DFT results

ordered LiCd0.5Zn0.5F3 (space group R3)
functional: SevenNet-l3i5 (machine-learned potential)
isotropic shear modulus μ (Hill approximation): 25.50 GPa
aggregate Young's modulus Y (VRH): 65.88 GPa
elastic modulus C11: 96.15 GPa
elastic modulus C12: 42.28 GPa
elastic modulus C13: 32.19 GPa
elastic modulus C33: 74.65 GPa

Co2HfGa2 (space group I4/mmm), +2% uniaxial strain parallel to [001]
functional: PBE
calculated band gap: 0.00 eV

tungsten sulfide selenide, free-standing 2D crystal, +2.25% uniaxial strain along the shortest lattice vector
functional: PBE
electron effective mass: 0.31 m_0

GaB3N3P (space group P-6m2)
functional: rev-vdW-DF2
heat of formation: 1.36 eV atom⁻¹

orthorhombic PtSi (space group Pnma)
functional: WC
near-Fermi-level density of states (DOS, window half-width ≈ 0.4 eV): 0.255 states/eV per atom

Ti2TaNb3N6 (space group Cm), -2.4% biaxial strain in the (100) plane
functional: PBE
calculated band gap: 0.00 eV

Sn3S4Se2, free-standing 2D crystal
functional: PBE
remark: doubtful
E_vac − E_VBM: 6.10 eV

Zr3Ga2 (space group P4/mbm)
functional: PBE
near-Fermi-level density of states (DOS, window half-width ≈ 0.2 eV): 1.043 states/eV per atom

WReSe4 (space group P-6m2)
functional: r²SCAN
remark: doubtful: it includes the strain energy of another functional's geometry
heat of formation: -0.34 eV atom⁻¹

Fe4BiP (space group P4mm)
functional: PW91
net magnetic moment μ: 0.00 μB per atom

tantalum(V) oxide (space group Cmmm), +1.6% [100] uniaxial strain, lateral dimensions fixed
functional: PBE
calculated smallest valence-to-conduction band gap at the same k-point: 2.795 eV
measured: unstrained Ta2O5 (Amm2): band gap 4.0 eV (powder, diffuse reflectance)

ordered In0.5Al0.5BN2 (space group Pm)
functional: PET-OMat-S (machine-learned potential)
remark: without LO-TO splitting
maximum zone-center phonon frequency (no LO-TO splitting): 1135 cm-1

ordered In0.5Ga0.5S (space group P-6m2), under biaxial strain of +4.5% in the (0001) plane
functional: LDA (VWN)
remark: doubtful: the gap is so narrow that the bands may be crossed or inverted
calculated smallest valence-to-conduction band gap at the same k-point: 0.047 eV

ordered MgSe0.5Te0.5 (space group Pmn2_1)
functional: r²SCAN
calculated smallest valence-to-conduction band gap at the same k-point: 2.601 eV

ordered Ta0.5Nb0.5P (space group P-6)
functional: PET-OMat-S (machine-learned potential)
isotropic shear modulus μ (Hill approximation): 27.71 GPa
aggregate Young's modulus Y (VRH): 78.09 GPa
elastic modulus C11: 164.1 GPa
elastic modulus C12: 148.3 GPa
elastic modulus C13: 108.3 GPa
elastic modulus C33: 228.5 GPa

Pb2RuTaO6 (space group Pmm2)
functional: rev-vdW-DF2
net magnetic moment μ: 0.09 μB per atom

VPt2NiSi2 (space group Pmc2_1)
functional: PBE
net magnetic moment μ: 0.30 μB per atom

Hf2ZrO6 (space group I4/mmm), at 12 GPa
functional: r²SCAN
volume change: -3.977 %

NaAlTe2 (space group I4/mcm)
functional: SCAN
average volume per atom: 29.0 Å^3/atom

Mg2PI (space group R3m)
functional: PBE+D3(BJ)
electron effective mass: 0.19 m_0

Ga2O2Se (space group I4/mmm)
functional: PBE
average volume per atom: 13.9 Å^3/atom

ordered AlSe0.5S0.5 (space group P-6m2)
functional: PBE+D4
electron effective mass: 0.81 m_0

B2 YMg (space group Pm-3m)
functional: PBEsol
average volume per atom: 26.5 Å^3/atom
measured: volume 27.65 Å³/atom (diffraction)

Li4Cu2GeSb (space group P-4m2), under biaxial strain of +1.2% in the (100) plane
functional: PBEsol
near-Fermi-level density of states (DOS, window half-width ≈ 0.2 eV): 0.211 states/eV per atom

ordered NiGe0.25Si0.75 (space group R3)
functional: LDA
remark: doubtful: it includes the strain energy of another functional's geometry
heat of formation: -0.39 eV atom⁻¹

Ti3Ta3C4Si2 (space group P3m1)
functional: SevenNet-0 (machine-learned potential)
average volume per atom: 12.6 Å^3/atom

6H-carborundum (space group P6_3mc), initialized in the P63mc phase
functional: r²SCAN
average volume per atom: 10.3 Å^3/atom
measured: volume 10.36 Å³/atom (6-layer polytype, diffraction)

Zr2TaNb2N5 (space group R3m)
functional: PET-MAD-S 1.6 (machine-learned potential)
lowest zone-centre optic mode frequency (negative when imaginary): 83.06 cm-1

K2MoCl3Br3 (space group R3m)
functional: PBE
density: 3.112 g cm⁻³
mean nearest-neighbour distance: 2.720 Å
cell length a: 7.348 Å
unit-cell parameter c: 17.80 Å
Mo-site bond length averaged over the 6 nearest neighbours: 2.473 Å

iron disilicide (space group P4/mmm), +1.5% uniaxial strain parallel to [100]
functional: PET-OMat-S (machine-learned potential)
remark: without LO-TO splitting
maximum zone-center phonon frequency (no LO-TO splitting): 528 cm-1

Al2B3N4P (space group Cm)
functional: LDA
remark: doubtful: it includes the strain energy of another functional's geometry
heat of formation: -0.86 eV atom⁻¹

CdSn2O3 (space group C2/m), +1.2% uniaxial strain parallel to [010]
functional: PBEsol
directional harmonic mean hole mass ⟨1/mh*⟩⁻¹: 1.475 m_0